Task: estimate the r2SCAN+rVV10 result for ThNI [P4/nmm].
Answer: volume 26.2 Å³ per atom

Q: What does r2SCAN+U give for CaNi8Co3(PO4)8 [No. 1]?
A: The volume is 11.1 Å³ per atom.

Q: What does r²SCAN give for LaAuZnAs2 [No. 156]?
A: The volume is 22.8 Å³ per atom.

Task: estimate the r²SCAN result for GdPd2Al3 [No. 191].
Answer: volume 17.6 Å³ per atom
In experiments on it, the volume is 17.60 Å³/atom (diffraction).

Q: What does r²SCAN give for Sm2RhAl4Ge2 [No. 139]?
A: The volume is 19.6 Å³ per atom.

Task: estimate the r2SCANh result for Pb24Ti7SiO40 [No. 1].
Answer: volume 17.8 Å³ per atom

Task: estimate the LDA result for Ti3ON [No. 44].
Answer: volume 10.7 Å³ per atom

Q: What does r²SCAN give for LiZr36 [No. 187] (ISPIN = 1)?
A: The volume is 23.3 Å³ per atom.

Task: estimate the r2SCAN+rVV10 result for rhombohedral Al4C3.
Answer: volume 11.4 Å³ per atom
In experiments on it, the volume is 11.42 Å³/atom (diffraction).

Task: estimate the r²SCAN result for WNi12Ga3 [No. 123].
Answer: volume 11.2 Å³ per atom

Task: estimate the HSE06 result for BaTe3 [No. 113].
Answer: volume 35.6 Å³ per atom

Task: estimate the r²SCAN result for ThTc2Si2 [I4/mmm].
Answer: volume 17.8 Å³ per atom

Q: What does r2SCANh give for KTl3Se2 [No. 12]?
A: The volume is 33.4 Å³ per atom.

Q: What does r²SCAN give for La3PdCu3 [No. 63]?
A: The volume is 22.2 Å³ per atom.

Task: estimate the r2SCAN+rVV10 result for CaNdTe2 [No. 123].
Answer: volume 31.7 Å³ per atom

Q: What does r²SCAN give for TbFeSi [No. 129]?
A: The volume is 18.2 Å³ per atom.

Task: estimate the r²SCAN result for Sr2PoTe [No. 129].
Answer: volume 39.0 Å³ per atom

Q: What does r²SCAN give for Hf8C5 [No. 166]?
A: The volume is 15.2 Å³ per atom.

Task: estimate the r2SCAN0 result for Sr8LaZr7O24 [No. 2].
Answer: volume 14.1 Å³ per atom

Task: estimate the r²SCAN result for NaGdO2 [No. 141].
Answer: volume 14.2 Å³ per atom
In experiments on NaGdO2 (I41/amd), the volume is 14.28 Å³/atom (diffraction).

Q: What does r2SCAN+rVV10 give for LaInO3 [No. 73]?
A: The volume is 15.6 Å³ per atom.
When LaInO3 (Pnma) is measured, the volume is 13.97 Å³/atom (295 K, diffraction).

Task: estimate the r²SCAN result for TaRuPd2 [No. 123].
Answer: volume 14.9 Å³ per atom

Q: What does r²SCAN give for TbCuO2 [No. 166]?
A: The volume is 15.6 Å³ per atom.

Q: What does r²SCAN give for Y2Os [Pnma]?
A: The volume is 24.0 Å³ per atom.

Q: What does r²SCAN give for FeRh5Al4 [No. 123]?
A: The volume is 13.2 Å³ per atom.

Q: What does r²SCAN give for CaAg2SnSe4 [No. 82]?
A: The volume is 29.6 Å³ per atom.

Q: What does r²SCAN give for MgPd14Pt [No. 123]?
A: The volume is 15.0 Å³ per atom.

Task: estimate the r2SCAN+rVV10 result for CrB-type HfAl.
Answer: volume 18.6 Å³ per atom

Task: estimate the HSEsol result for Mg16TiSn15As16P16 [No. 5].
Answer: volume 25.6 Å³ per atom

Task: estimate the r2SCANh result for Ca24Ti3GeO32 [Pm-3m].
Answer: volume 13.8 Å³ per atom

Q: What does r²SCAN give for MoAlSi [No. 153]?
A: The volume is 14.2 Å³ per atom.

Q: What does r²SCAN give for TaMo4 [I4/mmm]?
A: The volume is 16.1 Å³ per atom.